Simulation summary

KMnSe2 (space group I-4m2) | BEEF-vdW | atomic volume: 27.8 A^3/atom
ordered ZnAl0.75Ga0.25AsO (space group P1, No. 1) | DFT (r2SCAN) | atomic volume: 16.5 A^3/atom
Sb2AsS2 (space group C2/m, No. 12) | SCAN+rVV10 | atomic volume: 24.5 A^3/atom [experiment: volume 24.04 Å³/atom (diffraction)]
Sb2Te3 (space group P21/m) | hybrid DFT (HSE06) | atomic volume: 35.5 A^3/atom [experiment: Sb2Te3 (R-3m): volume 31.97 Å³/atom (302 K, diffraction)]